At the PET-OMat-S (machine-learned potential) level, Zn3Cd2Mg3S8 (space group #35) shows a cell volume per atom of 23 A^3/atom.
At the PBEsol level, wurtzite InN (space group P63mc) shows a cell volume per atom of 16 A^3/atom. Measurements on InN (P63mc) find a volume of 15.39 Å³/atom (diffraction).
According to optB88-vdW, NbTaLiNaO6 (space group #5) has a cell volume per atom of 13 A^3/atom.
According to PBE+D3(BJ), AlAuSe2 (space group #31) has a cell volume per atom of 23 A^3/atom.
According to SevenNet-l3i5 (machine-learned potential), ZnNaF3 (space group #221) has a cell volume per atom of 13 A^3/atom. As measured, ZnNaF3 (Pnma) has a volume of 11.72 Å³/atom (293 K, diffraction).
According to MACE-MPA-0 (machine-learned potential), ZrSiC2 (space group #186) has a cell volume per atom of 14 A^3/atom.
According to PET-OMat-S (machine-learned potential), YInGa3Al3N8 (space group Pm) has a cell volume per atom of 13 A^3/atom.
At the MACE-MPA-0 (machine-learned potential) level, Cu2NiPt (space group #25) shows a cell volume per atom of 13 A^3/atom.